Ta4InGeN2 [P-6m2]; PBEsol; E_f: -0.61 eV/atom
Lu3TaN4 [Cmmm]; PET-OMAD-S (machine-learned potential); cell volume per atom: 11.9 A^3/atom
potassium telluride (K2Te) [P4/nmm]; r2SCAN; lowest optical phonon frequency at Γ (imaginary shown as negative): 45.76 cm^-1
CuGe2As3 [Cc]; r2SCAN; mean Ge-site bond distance (CN = 4): 2.466 Å
NbNi4Ga [C2/m], -2% biaxial strain parallel to (010); r2SCAN; lowest optical phonon frequency at Γ (imaginary shown as negative): 127.3 cm^-1
calcium metaantimonate (CaSb2O6) [C2/m]; optPBE-vdW; cell volume per atom: 14.5 A^3/atom; vs experiment: CaSb2O6 (P-31m): volume = 13.27 Å³/atom (294 K, diffraction)
AuAsO4 [I-4]; HSE06; E_f: -0.67 eV/atom
BaCaSn2O6 [Imm2]; PBEsol; lowest optical phonon frequency at Γ (imaginary shown as negative): -90.97 cm^-1; average high-frequency dielectric constant: 4.696; zero-frequency electronic refractive index (directional average): 2.167